Ca₂CdSeO₆ (Fm-3m) by GGA-PBEsol (remark: doubtful) -> mean electronic dielectric constant ε∞ 4.633, polarization-averaged long-wavelength refractive index 2.152
NbFeAs (P-62m) by SevenNet-0 (machine-learned potential) (remark: not the ground state) -> polycrystalline shear modulus in the Voigt-Reuss-Hill approximation 31.49 GPa, Young's modulus (Voigt–Reuss–Hill average) 89.90 GPa, stiffness matrix element C11 226.0 GPa, stiffness matrix element C12 185.5 GPa, stiffness matrix element C13 194.6 GPa, stiffness matrix element C33 276.2 GPa
Ta₃Mo₅ (Imm2) by vdW-DF2 -> calculated band gap Eg 0.00 eV
bcc Ta, -0.5% biaxial strain parallel to (111) by LAK -> D(E) averaged from about 0.2 eV below to about 0.2 eV above EF 1.270 states/eV per atom, mean Fermi speed 5.812 10⁵ m/s, ΔE vs. the undeformed cell 1.043 meV atom⁻¹, mean in-plane stress (negative in compression) -1.719 GPa
NpBr₃ (P6₃/m), (0001) plane strained biaxially by +2.4%, remaining dimensions unchanged by r2SCAN-L -> total magnetic moment per atom 1.00 μ_B/atom
chalcopyrite CuGaSe2 (I-42d) by PBE0 -> calculated Eg^dir 1.970 eV, median optical transition energy 6.305 eV; vs observed: band gap = 1.67 eV (chalcopyrite, direct)
Y₃P₂ (R-3m) by MACE-MPA-0 (machine-learned potential) -> bulk modulus K 68 GPa
In₂Ge₂O₇ (C2/m), at 9 gigapascals by mTASK -> electron band mass 0.30 m_e
MgZnIn₄O₈ (Amm2) by r2SCAN meta-GGA -> median optical transition energy 8.184 eV
BePb3S3Se (Pmmm) by HSE06 hybrid DFT (remark: doubtful: it includes the strain energy of another functional's geometry) -> formation energy per atom -0.33 eV per atom
Pb₄Cd₂O₄BrCl₃ (P1), -1.5% biaxial strain parallel to (010) by rVV10 -> electron band mass 0.49 m_e
Zr₂AuAl₃ (R-3m) by GW (G0W0 from PBE) -> calculated band gap Eg 0.00 eV
AlAgF₆ (R-3), uniaxial [0001] strain of -3% by HLE17 (remark: doubtful: the average over energy may be far from the value at the Fermi level itself, and can even change the other way) -> D(E) averaged from about 0.2 eV below to about 0.2 eV above EF 1.350 states/eV per atom
In₂AlSb₃ (I4/mmm) by r2SCAN meta-GGA -> D(E) averaged from about 0.2 eV below to about 0.2 eV above EF 0.563 states/eV per atom
Fe₃Pd (Pmmn) by EAM (force field) -> V/N 12.6 Å^3/atom; vs observed: Fe3Pd (Pm-3m): volume = 13.91 Å³/atom (diffraction)
MnPd₃Zn₄ (P4/mmm), -1% biaxial strain parallel to (001) by GGA-PBEsol -> cell parameter a 3.023 Å, c 11.81 Å, ρ_calc 9.785 g/cm3, mean nearest-neighbor separation 2.592 Å, shortest Mn nearest-neighbour distance 2.569 Å, distance from Mn to its farthest first-shell neighbor 3.023 Å